Calculated properties

## FeCoPdNi in P2/m, no. 10, biaxially strained by -0.5% in the (001) plane
AM05 results
magnetic moment per atom: 1.36 μB per atom
experiment: unstrained FeCoPdNi (alloy, Fm-3m): saturation moment per atom 1.453 μB (50 K, isothermal magnetization)

## K₂SnI₆ in P4/mnc, no. 128
DFT-r2SCAN results
density: 4.164 g/cm3
mean nearest-neighbour distance: 3.076 Å
unit-cell parameter a: 7.900 Å
c-axis length: 12.25 Å
shortest Sn–X distance (X any atom): 2.877 Å

## CoTi₂Se₄ in C2/m, no. 12
DFT-PBEsol results
density: 6.483 g/cm3
mean nearest-neighbour distance: 2.439 Å
unit-cell parameter a: 12.90 Å
unit-cell edge length b: 3.494 Å
c-axis length: 5.999 Å
lattice angle β of the conventional cell: 116.9 °

## Sr₂Mn₃Sb₂O₂ in I4/mmm, no. 139, ferromagnetic order
MS-PBEl results
electronic density of states near the Fermi level (within about 0.4 eV): 0.398 states/eV per atom
spin polarization near the Fermi level: -29.49 %
largest local magnetic moment (spin contribution): 4.274 Bohr magnetons
experiment: Sr2Mn3Sb2O2 (I4/mmm): ordered moment 4.2 μB (for Mn, neutron powder diffraction)

## C6ClI2N3O6 in C2
HSE06+D3(BJ) results
calculated band gap: 3.06 eV

## ordered GaP₀.₅Sb₀.₅ in P3m1, no. 156, ordering with P3m1 symmetry, 25% of pairs unlike
SevenNet-0 (machine-learned potential) results
cell volume per atom: 25.0 Å³ per atom

## TiV₂CrN₄ in Imma, no. 74, ordering with Imma symmetry, 46% of pairs unlike
DFT-r2SCAN results
remark: doubtful
electronic density of states near the Fermi level (within about 0.4 eV): 0.415 states/eV per atom
spin polarization near the Fermi level: 18.05 %
largest local magnetic moment (spin contribution): 2.493 Bohr magnetons

## ZrPd₇ in Fm-3m, no. 225, at 3 GPa
GFN1-xTB (tight binding) results
v_L (polycrystal): 4.419 km/s
polycrystalline transverse sound velocity: 1.975 km/s
Debye temperature from elastic wave velocities: 261.7 K

## Cu₃PTe₄ in P-43m, no. 215
DFT-r2SCAN results
density: 5.912 g/cm3
mean nearest-neighbour distance: 2.547 Å
unit-cell parameter a: 5.902 Å
average P-site bond length (4 nearest neighbors): 2.612 Å

## In₅AlN₃Sb₃ in Amm2, no. 38
HSE03 results
electronic density of states near the Fermi level (within about 0.4 eV): 0.263 states/eV per atom

## YLuK₂F₈ in P4/mmm, no. 123
DFT-PBEsol results
E_form: -3.67 eV/atom

## Sn6SSeTe4 in Cm
DFT (LDA) results
cell volume per atom: 31.9 Å³ per atom

## Ga₄Al₃NAs₆ in R3m, no. 160
MACE-MPA-0 (machine-learned potential) results
shear modulus (VRH average): 20.98 GPa
Young's modulus E in the Hill approximation: 57.70 GPa
elastic stiffness constant C11: 99.74 GPa
elastic stiffness constant C12: 79.21 GPa
elastic stiffness constant C13: 47.14 GPa
elastic stiffness constant C33: 146.5 GPa

## MoMnCo₆ in P-6m2, no. 187
DFT-r2SCAN results
remark: doubtful
electronic density of states near the Fermi level (within about 0.2 eV): 0.964 states/eV per atom
spin polarization near the Fermi level: -21.38 %
largest local magnetic moment (spin contribution): 3.385 Bohr magnetons

## C₂₆H₂₀N₂O₄Te₄ in C2/c, no. 15
HSE06+D3(BJ) results
calculated band gap: 1.16 eV

## Au₃AsSe₄ in P-43m, no. 215
BEEF-vdW results
Voigt-Reuss-Hill Poisson ratio ν_VRH: 0.428
v_L (polycrystal): 2.891 km/s
polycrystalline transverse sound velocity: 1.024 km/s
Debye temperature from elastic wave velocities: 114.9 K